DFT results

| Compound | Space group | System | Functional | Cell volume per atom [Å³ per atom] | lab value |
|---|---|---|---|---|---|
| Nb2V2CN3 | P3m1 | - | PET-MAD-S 1.6 (machine-learned potential) | 9.9 | - |
| tetragonal ZnPtRhTa | I-4m2 | - | vdW-DF | 15.7 | - |
| rhombohedral TaCu3S3Se | R3m | - | PBEsol | 20.5 | - |
| In4SnO8 | C2/m | -1.6% uniaxial strain along [001] | PBEsol | 14.4 | - |
| orthorhombic SnCGeSi5 | Pmm2 | - | HISS | 18.8 | - |
| HgZn4Se2Te3 | R3m | -1.2% uniaxial strain along [11-20] | Hartree-Fock | 30.3 | - |
| B2 RuV | - | (110) biaxial strain, ε = +1.5% | rev-vdW-DF2 | 13.5 | unstrained RuV (Pm-3m): volume 13.37 Å³/atom (diffraction) |
| cubic ZnNi4Zr | F-43m | - | r²SCAN+rVV10 | 12.5 | - |
| orthorhombic PbGe3O8 | Cmmm | - | PBEsol | 10.5 | - |
| tetragonal Zr2Sc8CdMg | I4/mmm | - | r2SCAN | 23.7 | - |
| rhombohedral Cd5S2Se2Te | R3m | - | HSE06 | 28.7 | - |
| LuIrSi3 | I4mm | - | HSE06 | 16.6 | - |
| trigonal In2La3Si | P-3m1 | - | PBEsol | 27.5 | - |
| rhombohedral AlGa4As3Sb2 | R3m | (10-10) biaxial strain, ε = -1.2% | HSE06 | 24.8 | - |
| SrMg2N2 | P-3m1 | -0.75% uniaxial strain along [1-100] | PBEsol | 14.2 | - |
| rhombohedral NbLaSr2O6 | R-3 | - | mBEEF | 15.3 | - |